Calculated properties

According to r2SCAN, Ba2CaMgCd2Sb2As2 (space group Cm) has a volume of 29.9 Å³/atom.
At the rev-vdW-DF2 level, In₂As₂TeSSe₄ (space group P3m1) (m/n superlattice, m = 2, n = 2) shows a volume of 25.1 Å³/atom.
According to r2SCAN, IrGa (space group Pnma) has a volume of 14.8 Å³/atom. In experiments on IrGa (Pm-3m), the volume is 13.55 Å³/atom (diffraction).
According to SevenNet-l3i5 (machine-learned potential), cubic perovskite PbSnO₃ (space group Pm3̄m) has a volume of 14.0 Å³/atom. In experiments on PbSnO3 (Fd-3m), the volume is 15.39 Å³/atom (diffraction).